Computed values

SevenNet-0 (machine-learned potential) run on rock-salt ZnO [Fm-3m], F substituting for O, 1 in 16 finished: substitution energy E_sub = 0.30 eV
PBE+D3(BJ) run on InGaSe2 [Cm], two-dimensional (2D) nanosheet, 2 monolayers finished: energy of cleavage = 0.32 J m⁻²
MACE-MPA-0 (machine-learned potential) run on epsilon-FeSi [P213], (001) surface, 4.5 Å film finished: specific surface energy = 1.98 J m⁻²
MACE-MPA-0+D3(BJ) (machine-learned potential) run on zinc-blende InSb [F-43m] finished: formation energy per atom = -0.04 eV atom⁻¹ [experiment: formation enthalpy -30.5 kJ/mol]
r2SCAN meta-GGA run on LaYGeI2 [R3m], two-dimensional (2D) nanosheet, 2 monolayers (remark: doubtful) finished: E_vac − E_VBM = 4.99 eV
HSE06@PBE run on stishovite (SiO2) [P4_2/mnm], (001)-oriented surface, film 6.7 angstroms in thickness finished: calculated band gap = 4.25 eV [experiment: bulk SiO2 (P42/mnm): optical gap 8.75 eV (single crystal, 290 K, optical absorption threshold)]
MACE-MPA-0 (machine-learned potential) run on MgSiO3 [C2/m] (remark: without LO-TO splitting) finished: highest optical phonon frequency at Γ = 995 cm⁻¹ [experiment: MgSiO3 (R-3): highest zone-centre phonon 802 cm⁻¹ (powder, 293 K, Raman spectroscopy)]
PBE+D3(BJ) run on BiSbI6 [P312] (remark: without LO-TO splitting) finished: highest optical phonon frequency at Γ = 151 cm⁻¹
GGA-PBEsol run on CdMg4SeTe4 [R-3m], point defect Sb(Mg) (next to 6 Te), dopant: Sb, 6.25% finished: average DOS within approximately ±0.4 eV of the Fermi level = 0.094 states/eV per atom
MEAM (force field) run on (0001) hexagonal close-packed Rh surface, film 13.2 angstroms in thickness finished: specific surface energy = 2.53 J m⁻²
RPBE+D3 run on (010) In2AlPAs2 surface [Cm], film 4.2 angstroms in thickness finished: electron affinity = 3.43 eV
GGA-PBEsol run on Sn2CGe [R3m], (11-20) surface, 3.9 Å film finished: nearest-neighbor distance averaged over all atoms = 2.214 Å, film thickness t from the outermost nuclear positions = 3.256 Å, minimum interatomic distance = 2.063 Å
HSE06 hybrid DFT run on B2SbAs [P-4m2], neutral point defect v(As), supercell size: 32 atoms finished: calculated HOMO-LUMO energy gap ΔEHL = 0.000 eV, maximum local spin moment = 0.103 Bohr magnetons
vdW-DF-C09 run on LaAlTa2O8 [Cm] finished: electron effective mass m* = 0.86 m_e
r2SCAN+rVV10 run on Hf4ZrSe10 [C2/m] finished: harmonic average of the effective mass of holes over crystal directions = 0.542 m_e
RPBE run on LaBiFe2O6 [R3] finished: maximum local spin moment = 3.732 Bohr magnetons
GGA-PBE run on (0001) trigonal Te surface [P3_121], film 17.9 angstroms in thickness finished: specific surface energy = 0.40 J m⁻²
r2SCAN meta-GGA run on (100) Ni3Fe surface [I4/mmm], film 7.0 angstroms in thickness finished: work function Φ = 4.70 eV
r2SCAN meta-GGA run on (11-20) B2NP surface [R3m], film 7.2 angstroms in thickness finished: electron affinity = 4.67 eV
GGA-PBEsol run on InAlSb2 [P-4m2], neutral point defect Sb(Al), in-plane strain: +1% biaxial, plane: (001), cell size: 32 atoms, μi = μi(pure element) finished: ΔEf = 1.52 eV
HSE06@PBE run on wurtzite AlN [P63mc], (10-10) surface, 5.4 Å film finished: electron affinity = 2.82 eV [experiment: AlN (wurtzite, P63mc): electron affinity 1.9 eV (298 K)]
DFT-LDA run on WMoSTe3 [P-3m1], point defect Bi(Te) (site 1 of 3), 1 of 18 replaced (remark: doubtful) finished: net μ_spin per cell = 0.197 Bohr magnetons, maximum local spin moment = 0.042 Bohr magnetons
optB86b-vdW run on AlB2-type YB2 finished: average DOS within approximately ±0.4 eV of the Fermi level = 0.334 states/eV per atom
WC run on HgZnCl4, two-dimensional (2D) nanosheet finished: electron affinity = 4.93 eV
GGA-PBEsol run on Zn2SSe [P-4m2] finished: a-axis length = 3.884 Å, lattice constant c = 5.490 Å
GGA-PBE run on Li3Mg2 [C2/m], (110) surface, 9.1 Å film finished: work function Φ = 3.24 eV
r2SCAN+D3(BJ) run on (100) Sr2ZrTiO6 surface [I4/m], film 8.4 angstroms in thickness finished: E_vac − E_VBM = 6.31 eV
TPSS run on Y2ScAlN4 [P2/m], neutral point defect v(Y) (site 1 of 2), supercell size: 32 atoms, reference: pure elements (remark: doubtful: it includes the strain energy of another functional's geometry) finished: ΔEf = 7.88 eV
HSEsol run on CaSi2 [P4_332], neutral point defect v(Ca), supercell size: 24 atoms finished: maximum local spin moment = 0.000 Bohr magnetons
AM05 run on B5N3As2 [R3m], neutral point defect B(As) (site 2 of 2), supercell size: 40 atoms, reference: pure elements (remark: doubtful: it includes the strain energy of another functional's geometry) finished: ΔEf = -2.67 eV
MACE-MPA-0 (machine-learned potential) run on zinc-blende AlAs [F-43m] finished: Hill-averaged shear modulus GH = 35.29 GPa, Hill-averaged Young's modulus = 93.09 GPa, second-order elastic constant C11 = 114.8 GPa, second-order elastic constant C12 = 71.04 GPa, second-order elastic constant C44 = 48.63 GPa, νH = 0.319 [experiment: shear modulus 44 GPa, Young's modulus 116 GPa, C11 119.9 GPa (zincblende), C12 57 GPa, C44 59 GPa, Poisson's ratio 0.27]
DFT-LDA run on Ge2Si3 [C2/m] (remark: doubtful: it includes the strain energy of another functional's geometry) finished: formation energy per atom = 0.02 eV atom⁻¹